Q: What does r2SCAN meta-GGA give for VSi₂ in Fddd, orthorhombic?
A: The average volume per atom is 12.5 A^3/atom.
Experiment gives VSi2 (P6422) a volume of 12.82 Å³/atom (diffraction).